According to BLYP, TaIrSi (F-43m, cubic) (biaxial ε_∥ = -0.75%, (001) plane) has a volume of 18.1 Å³/atom. In experiments on unstrained TaIrSi (Pnma), the volume is 14.64 Å³/atom (diffraction).